potassium magnesium phosphate (Pna21) was studied in r2SCAN, of the electrons alone, at long wavelengths, where its double refraction equals 0.010 and its refr. index equals 1.506.
α-bismuth ferrite was studied in HSE06, on the structure from r2SCAN+U, of the electrons alone, at long wavelengths, where its double refraction equals 0.126 and its refr. index equals 2.518. As measured, it has a size of the birefringence of 0.34 (at 550 nm, optically negative, 297 K, retardation measured on an oblique cut). As measured, BiFeO3 (rhombohedral perovskite, R3c) has a refractive index of 2.6 (at 445 nm, 298 K, approximate peak value, sol-gel film on Si, trace Bi2Fe4O9, spectroscopic ellipsometry).
ZnTiMoO6 (R3) was studied in r2SCANh, of the electrons alone, at long wavelengths, where its double refraction equals 0.351 and its refr. index equals 2.160.
Within r2SCANh, of the electrons alone, at long wavelengths, Rb4Hf4Ge3O16 (Pba2) is found to have a double refraction of 0.017 and a refr. index of 1.581.
Within r2SCANh, of the electrons alone, at long wavelengths, Li3Sm3Te2O12 (Ia-3d) is found to have a double refraction of 0.000 and a refr. index of 1.860.
PTO (P4122) was studied in HSE06, of the electrons alone, at long wavelengths, where its double refraction equals 0.025 and its refr. index equals 2.482. Experiment gives PbTiO3 (P4mm) a refractive index of 2.6977 (at 589 nm).
Ge2O3 (R-3c) was studied in HSE06, of the electrons alone, at long wavelengths, where its double refraction equals 0.170 and its refr. index equals 1.767.
Within HSE06, on the structure from r2SCAN+U, of the electrons alone, at long wavelengths, NpWO6 (R-3) is found to have a double refraction of 0.056 and a refr. index of 2.478.
Within r2SCAN, of the electrons alone, at long wavelengths, Sr2ZrO4 (Pbca) is found to have a double refraction of 0.018 and a refr. index of 1.959.
Al2V4O13 (C2/m) was studied in r2SCAN+U, of the electrons alone, at long wavelengths, where its double refraction equals 0.255 and its refr. index equals 2.332.
Within r2SCANh, of the electrons alone, at long wavelengths, NaAu3Ga4S8 (C2) is found to have a double refraction of 0.513 and a refr. index of 2.258.
Within r2SCAN+U, of the electrons alone, at long wavelengths, tungsten(VI) oxide (P21/c) is found to have a double refraction of 0.273 and a refr. index of 2.276. As measured, WO3 (phase not stated) has a refractive index of 2.29 (film, at 550 nm, depends on deposition conditions).
wurtzite lithium bromide was studied in r2SCAN, of the electrons alone, at long wavelengths, where its double refraction equals 0.009 and its refr. index equals 1.629. As measured, LiBr (cubic, Fm-3m) has a refractive index of 1.784 (at 589 nm).
rutile GeO2 (P42/mnm) was studied in B3LYP, of the electrons alone, at long wavelengths, where its double refraction equals 0.089 and its refr. index equals 1.984. Measurements on it find a refractive index of 2.05 (tetragonal, rutile). Measurements on GeO2 (hexagonal, P3121) find a size of the birefringence of 0.04.
Cd2SnSiP4 (I-4) was studied in r2SCANh, of the electrons alone, at long wavelengths, where its double refraction equals 0.003 and its refr. index equals 3.062.
titanium dioxide-II (Pbcn) was studied in r2SCANh, of the electrons alone, at long wavelengths, where its double refraction equals 0.218 and its refr. index equals 2.485. When TiO2 (anatase, I41/amd) is measured, the refractive index is 2.554 (at 589 nm). When TiO2 (rutile, P42/mnm) is measured, the size of the birefringence is 0.287 (visible).